[HSE06] Ba8Cu3Au3Zn2 [Fmm2], Fmm2 order with 25% unlike pairs: calculated electronic band gap = 0.00 eV
[r2SCAN] PuSb [P63/mmc]: atomic volume = 32.0 Å^3/atom; vs experiment: PuSb (Fm-3m): volume 30.39 Å³/atom (diffraction)
[SevenNet-l3i5+D3(BJ) (machine-learned potential)] RbScGaF7 [Immm]: Voigt–Reuss–Hill shear modulus = 36.13 GPa, Young's modulus (Voigt–Reuss–Hill average) = 94.51 GPa, max. Γ phonon freq. (computed cell) = 566.5 cm-1, energy difference ΔE with respect to the Amm2 ordered configuration = -9.820 meV/atom, VRH Poisson's ratio = 0.308, v_L (polycrystal) = 5.686 km s⁻¹
[r2SCAN] tetragonal BeCu₂SnTe₄ [I-4, no. 82]: ΔE_f = -0.25 eV/atom